Simulation summary

compound & symmetry & system & measured & method & theoretical bandgap [eV] \\
\hline
BiScSb$_2$Se$_2$Te$_4$ & - & two-dimensional crystal & - & GLLB-SC & 1.48 \\
PbSO3 & P21/m & - & - & HSEsol & 4.23 \\
GeSiO$_4$ & No. 14 & (001) face, 7.1 Å film & - & DFT (PBE) & 2.98 \\
NiCuAl & Imm2 & (010) surface, 8.3 Å film & - & r2SCAN meta-GGA & 0.00 \\
Na$_2$AgIn$_3$S$_6$ & No. 12 & - & - & B3LYP & 2.16 \\
potassium iodide & - & (001)-oriented film, about 10 Å thick & - & HSE06 hybrid DFT & 5.01 \\
WC & Cmcm & (001) surface, 4.5 Å film & bulk WC (P-6m2): band gap = 0 eV (a metal, no gap) & DFT (PBEsol) & 0.00 \\
indium(III) nitride & - & (10$\bar{1}$0) face, 9.3 Å film & bulk InN (P63mc): band gap = 0.7 eV (300 K, direct) & DFT (PBEsol) & 0.49 \\
AlGa$_5$Te$_3$Se$_3$ & - & two-dimensional crystal & - & DFT-LDA & 1.53 \\
HfZrCo$_2$Ni$_2$Si$_4$ & No. 12 & - & - & DFT (PBEsol) & 0.00 \\
TiNbSi2 & Immm & (100) surface, 5.4 Å film & - & DFT (PBE) & 0.00 \\
TiTaSiGe & Pmmn & (100) surface, 5.4 Å film & - & r2SCAN meta-GGA & 0.00 \\
KYS$_2$ & No. 166 & (11$\bar{2}$0) face, 6.1 Å film & KYS2 (R-3m): band gap = 4.01 eV (doped, band edge in photoluminescence excitation) & HSE06@PBE & 3.05 \\
HZO & No. 59 & (010) face, 3.6 Å film & - & HSE06@PBE & 5.53 \\
HfSeTe & No. 156 & two-dimensional crystal, 2 layers & - & DFT-LDA & 0.00 \\
Zn$_2$SSe & No. 160 & (11$\bar{2}$0) face, 4.0 Å film & - & HSE06 hybrid DFT & 3.67 \\
Ga$_3$PAs$_2$ & No. 156 & (11$\bar{2}$0) face, 5.9 Å film & - & PBE0@PBE & 1.53 \\
Ge$_2$BiSbTe$_5$ & No. 8 & (010) face, 12.1 Å film & - & HSE06@PBE & 1.02 \\
lithium metagermanate & No. 36 & (110) face, 9.5 Å film & bulk Li2GeO3 (Cmc21): optical gap = 6.0 eV & DFT (PBEsol) & 3.49 \\
zincblende hafnium monocarbide & - & (110) face, 14.3 Å film & - & revTPSS & 0.24 \\
HgMgTe2 & R3m & (11-20) surface, 9.2 Å film & - & HSE06@PBE & 1.98 \\
Ti3TlN & Pm-3m & - & - & LAK & 0.00 \\
Li3Mg2 & - & (110) film, about 9 Å thick, with Cd for the outermost Li & - & DFT (PBEsol) & 0.00 \\
GaAlN$_2$ & No. 156 & (11$\bar{2}$0) face, 6.3 Å film & - & RPBE & 2.37 \\